First-principles data

According to r2SCAN+rVV10, RuSb3O7 in C2 has a volume of 13 Å³ per atom.

At the HSE06 level, triclinic NaC5H2O5N3·2H2O in P-1, #2 shows a volume of 12 Å³ per atom.

According to PBEsol, orthorhombic Cr1 Ge17 N18 Zr36 in Amm2, #38 has a volume of 15 Å³ per atom.

According to r²SCAN, ScCoSi3 in Cmmm has a volume of 15 Å³ per atom.

At the r²SCAN level, tetragonal Ba3 Nb2 O7 in I4/mmm, #139 shows a volume of 15 Å³ per atom.

At the r2SCAN+rVV10 level, orthorhombic dibarium silicide in Pnma, #62 shows a volume of 38 Å³ per atom.

At the r2SCAN+rVV10 level, monoclinic Hf2 O6 Ti1 in P2_1/c, #14 shows a volume of 11 Å³ per atom.

Measurements on K2 Re3 S6 (C2/c) find a volume of 21.43 Å³/atom (diffraction). At the r2SCAN+rVV10 level, monoclinic K2 Re3 S6 in C2/c, #15 shows a volume of 21 Å³ per atom.

When N2 Si1 Sr1 (P21/c) is measured, the volume is 13.71 Å³/atom (150 K, diffraction). At the r²SCAN level, orthorhombic N2 Si1 Sr1 in Cmce, #64 shows a volume of 14 Å³ per atom.

According to r2SCAN+rVV10, tetragonal Bi2 In1 Sr1 in P4/nmm, #129 has a volume of 32 Å³ per atom.

According to r²SCAN, tetragonal Ge1 Hf1 Li1 in P4/nmm, #129 has a volume of 17 Å³ per atom.

At the r2SCAN+rVV10 level, orthorhombic S2 Tl1 Y4 in Cmcm, #63 shows a volume of 25 Å³ per atom.

According to r2SCAN+U+rVV10, trigonal Ni7 O16 V1 in P-3m1, #164 has a volume of 10 Å³ per atom.

At the HSE06 level, monoclinic gallium orthovanadate in P2/c, #13 shows a volume of 10 Å³ per atom.

At the r²SCAN level, Cu2MgSiSeS3 in Cm shows a volume of 19 Å³ per atom.

According to r²SCAN, monoclinic Al2 Pd13 in C2/m, #12 has a volume of 15 Å³ per atom.

At the r²SCAN level, Ce4Rh4Si3 in C2/c shows a volume of 20 Å³ per atom.

According to r2SCAN+rVV10, monoclinic Bi5 In1 Zn2 in Cm, #8 has a volume of 29 Å³ per atom.

At the r²SCAN level, rhombohedral O6 Rh1 Sc3 in R-3, #148 shows a volume of 12 Å³ per atom.

At the HSE06 level, rhombohedral terbium gallium borate in R32, #155 shows a volume of 10 Å³ per atom.

According to r2SCAN+rVV10, LaOTeSe2 in P4/nmm has a volume of 24 Å³ per atom.

At the r2SCAN+rVV10 level, Hg3CdTe4 in I-42m shows a volume of 35 Å³ per atom.

According to r2SCAN+rVV10, ZrTiAs in I4/mmm has a volume of 18 Å³ per atom.

At the r²SCAN level, monoclinic Mg15 Nb32 O96 Zn1 in C2, #5 shows a volume of 11 Å³ per atom.

According to r²SCAN, Pt2AgIn in P4/mmm has a volume of 17 Å³ per atom.

According to HSE06, Sr14Nb6O29 in P1 has a volume of 15 Å³ per atom.

Measurements on La4 O12 Ti3 (R-3) find a volume of 12.33 Å³/atom (diffraction). At the r²SCAN level, rhombohedral La4 O12 Ti3 in R-3, #148 shows a volume of 12 Å³ per atom.

At the r2SCANh level, rhombohedral Mg16 N1 O48 Sn15 in R3, #146 shows a volume of 11 Å³ per atom.

At the r²SCAN level, tetragonal Al18 Cr17 Cu18 in P4mm, #99 (ISPIN = 1) shows a volume of 12 Å³ per atom.

According to r2SCANh, monoclinic strontium orthogermanate in P2_1/c, #14 has a volume of 15 Å³ per atom.

In experiments on Na2 O7 P2 Pd1 (C2/c), the volume is 12.96 Å³/atom (diffraction). According to r2SCAN+rVV10, monoclinic Na2 O7 P2 Pd1 in C2/c, #15 has a volume of 13 Å³ per atom.

At the r2SCAN+rVV10 level, tetragonal N2 O5 Zr4 in I4cm, #108 (ISPIN = 1) shows a volume of 12 Å³ per atom.